Computed values

An In$_\text{Ge}$ center (3-fold site) in Ge$_{2}$N$_{4}$Zr (space group #160) (site fraction 1/8) was studied in HLE17, where its cell spin magnetic moment equals 1 μB and its largest local magnetic moment (spin contribution) equals 0.101 μB.
A Se$_\text{P}$ center in AlCu$_{5}$P (space group #123) (site fraction 1/4) was studied in DFT-r2SCAN, where its cell length a equals 3.767 Å, its length of lattice vector c equals 6.412 Å, its mean distance between the dopant and its 8 nearest neighbours equals 2.457 Å and its volumetric strain based on volume per atom equals 2.340 %.
Within DFT-r2SCAN, a Cu$_\text{Al}^{0}$ center in Al$_{3}$BaCu$_{2}$ (space group #191) (36 atoms/cell) is found to have an electronic DOS in a window of about ±0.4 eV centered on the Fermi energy of 0.383 states/eV per atom.
A Pd$_\text{Ni}$ center in Au$_{3}$Ni (space group #12) (site fraction 1/8) was studied in DFT-PBEsol, where its ΔE$_{sub}$ equals -0.57 eV.
A Co$_\text{Ni}$ center in Na$_{2}$Ni$_{2}$S$_{4}$Ti (space group #2) (site fraction 1/6) was studied in DFT-r2SCAN, where its electronic DOS in a window of about ±0.4 eV centered on the Fermi energy equals 0.382 states/eV per atom, its spin polarization ratio near the Fermi energy equals -55.55 %, its cell spin magnetic moment equals 6.573 μB and its largest local magnetic moment (spin contribution) equals 2.190 μB.
Within rev-vdW-DF2, Cu2CrSe4 (space group P-42m) is found to have a calculated HOMO-LUMO gap of 0.027 eV.
Within rev-vdW-DF2, AlInSSe (space group #62) is found to have an electron band mass of 0.24 m_0.
Cs2NaAs (space group P63/mmc) was studied in MACE-MPA-0 (machine-learned potential) (remark: doubtful: it relaxed to a cell whose proportions differ from the given one's by over 8%), where its c$_{44}$ equals 4.91 GPa, its highest phonon frequency at q = 0 for the cell used in the calculation equals 146.9 cm^-1, its Voigt-Reuss-Hill Poisson ratio ν$_{VRH}$ equals 0.235, its longitudinal acoustic velocity (polycrystalline average) equals 2.197 km/s, its v$_{t}$ (polycrystal) equals 1.292 km/s and its Debye temperature Θ$_{D}$ from the average sound velocity equals 120.3 K.
A V$_\text{Sb}^{0}$ center in Ca$_{2}$MnO$_{6}$Sb (space group #12) (40 atoms/cell) was studied in r2SCAN+rVV10 (remark: not the ground state), where its cell spin magnetic moment equals 11 μB and its largest local magnetic moment (spin contribution) equals 2.552 μB.
Pt10LiPdAg4 (space group Cmmm) was studied in OFR2 (remark: doubtful: it includes the strain energy of another functional's geometry), where its enthalpy of formation equals -0.10 eV/atom.
Within DFT-HSE06, a Zr$_\text{Sc}$ center in LaPSc (space group #139) (10% Zr substitution) is found to have an electronic DOS in a window of about ±0.4 eV centered on the Fermi energy of 0.829 states/eV per atom.
Within DFT-r2SCAN, a W$_\text{Ti}$ center in Heusler AlCo$_{2}$Ti (space group #225) (12.5% W substitution) is found to have an electronic DOS in a window of about ±0.4 eV centered on the Fermi energy of 0.331 states/eV per atom, a spin polarization ratio near the Fermi energy of 90.58 %, a cell spin magnetic moment of 9.999 μB and a largest local magnetic moment (spin contribution) of 0.938 μB.
The (110) surface plane of CuHfS$_{3}$Tl (space group #63) (film thickness 3.5 Å) was studied in DFT-HSE06, where its electron affinity χ equals 3.82 eV.
Within WC, the (111) surface plane of L12 Fe$_{3}$Ni (film thickness 4.0 Å) is found to have an electronic DOS in a window of about ±0.2 eV centered on the Fermi energy of 1.159 states/eV per atom, a spin polarization ratio near the Fermi energy of -68.43 % and a largest local magnetic moment (spin contribution) of 2.693 μB.
The (0001) surface plane of Ni$_{2}$Se$_{3}$ (space group #167) (film thickness 5.2 Å) was studied in DFT-r2SCAN, where its calculated band-gap energy equals 0.00 eV.
As$_{4}$Cd$_{2}$GeSn (space group #82) was studied in BEEF-vdW, where its calculated HOMO-LUMO gap equals 0.126 eV.
Sb substituting for Si in La4SiAs2Se (space group P2/m) (1 in 4) was studied in DFT-r2SCAN, where its cell length a equals 7.616 Å, its unit-cell edge length b equals 4.396 Å, its length of lattice vector c equals 7.611 Å, its mean distance between the dopant and its 6 nearest neighbours equals 3.193 Å and its volumetric strain based on volume per atom equals 1.054 %.
Within DFT-PBEsol, Cu substituting for Sn in SnGe3SeTe3 (space group Pm) (1 in 4) is found to have a ΔE$_{sub}$ of 0.88 eV.
Within r2SCAN+SOC, Ni substituting for Au (4-fold site) in InAu7Ge2 (space group I4/mmm) (7.14% Ni) is found to have an electronic DOS in a window of about ±0.4 eV centered on the Fermi energy of 0.379 states/eV per atom.
CdO (space group #223) was studied in BLYP, where its volume equals 21.7 Å3/atom. Measurements on CdO (Fm-3m) find a volume of 12.94 Å³/atom (diffraction).
Within DFT (LDA), a Cd$_\text{In}$ center in CInY$_{2}$Zr (space group #123) (site fraction 1/6) is found to have an electronic DOS in a window of about ±0.4 eV centered on the Fermi energy of 0.514 states/eV per atom.
The (110) surface plane of IrMnTiZn (space group #216) (film thickness 6.3 Å) was studied in DFT-r2SCAN (remark: doubtful), where its surface energy γ equals 1.87 J/m^2.
Re$_{3}$Ti$_{5}$ (space group #25) was studied in HSEsol, where its electronic DOS in a window of about ±0.4 eV centered on the Fermi energy equals 0.763 states/eV per atom.
Within DFT-PBEsol, Ba$_{2}$MnN$_{4}$ (space group #69) is found to have a volume of 14.5 Å3/atom.